At the r²SCAN level, ordered Hf<sub>2</sub>CoAs<sub>0.5</sub>P<sub>0.5</sub> (Pm) shows a magnetization M of 0.00 μB per atom.
According to r²SCAN, La<sub>2</sub>MnNi<sub>3</sub>P<sub>4</sub> (P-4m2) has a magnetization M of 0.00 μB per atom.
According to r²SCAN, NaCoNbS<sub>3</sub> (P2<sub>1</sub>/m) has a magnetization M of 0.00 μB per atom.
At the r²SCAN level, EuCr2B6 (Immm) shows a magnetization M of 0.00 μB per atom.
At the r2SCAN+rVV10 level, Ni<sub>2</sub>MnSe<sub>3</sub> (P2<sub>1</sub>/m) shows a magnetization M of 0.00 μB per atom.
According to r2SCAN+U, La<sub>2</sub>CuIrO<sub>6</sub> (P2<sub>1</sub>/m) has a magnetization M of 0.10 μB per atom.
At the r²SCAN level, Ti<sub>2</sub>MnFeRh<sub>2</sub>Al<sub>2</sub> (P-4m2) shows a magnetization M of 0.00 μB per atom.
At the r2SCAN+U level, K<sub>2</sub>CaCu<sub>6</sub>O<sub>2</sub>(AsO<sub>4</sub>)<sub>4</sub> (C2) shows a magnetization M of 0.06 μB per atom.
At the r²SCAN level, LiMnPaS<sub>4</sub> (Imma) shows a magnetization M of 0.00 μB per atom.
At the r²SCAN level, CoZn<sub>5</sub> (P-62m) shows a magnetization M of 0.00 μB per atom.
At the r²SCAN level, CrNi<sub>5</sub>P (P4/mmm) shows a magnetization M of 0.46 μB per atom.
According to r2SCAN+rVV10, CeAuSb<sub>2</sub> (P4/nmm) has a magnetization M of 0.00 μB per atom. When CeAuSb2 (P4/nmm) is measured, the saturation moment per atom is 0.4125 μB (single crystal, in a saturating field, along c, 1.5 K, vibrating sample magnetometry up to 30 T).
At the r2SCAN+U+rVV10 level, TlFe<sub>2</sub>PdCl<sub>8</sub> (C2/m) shows a magnetization M of 0.00 μB per atom.
At the r2SCAN+U level, TlUCl<sub>6</sub> (C2/m) shows a magnetization M of 0.00 μB per atom.
At the r²SCAN level, ZrCoRu<sub>2</sub>C (P4/mmm) shows a magnetization M of 0.23 μB per atom.
According to r²SCAN, Zr₄CuSnC₂ (P6̄m2) has a magnetization M of 0.00 μB per atom.
According to r²SCAN, ZrCoSi (Pnma) has a magnetization M of 0.27 μB per atom.
At the r2SCAN+U level, SrCoO<sub>3</sub> (P6<sub>3</sub>/mmc) shows a magnetization M of 0.20 μB per atom. In experiments on SrCoO3 (cubic perovskite, Pm-3m), the saturation moment per atom is 0.5 μB.
According to r²SCAN, Sc<sub>4</sub>TcTl<sub>3</sub> (P4/mmm) has a magnetization M of 0.00 μB per atom.
At the r2SCAN+rVV10 level, Tl8NpS6 (R-3) shows a magnetization M of 0.00 μB per atom.
According to r2SCAN+U, LaZnFe2O6 (Pm) has a magnetization M of 0.00 μB per atom.
At the r²SCAN level, MgCoH<sub>3</sub> (Pm-3m) shows a magnetization M of 0.00 μB per atom.
At the r²SCAN level, UMn<sub>4</sub>P<sub>2</sub> (P4<sub>2</sub>/mnm) shows a magnetization M of 0.00 μB per atom.
At the r2SCAN+U level, BaCo2Sn4O11 (C2/c) shows a magnetization M of 0.00 μB per atom.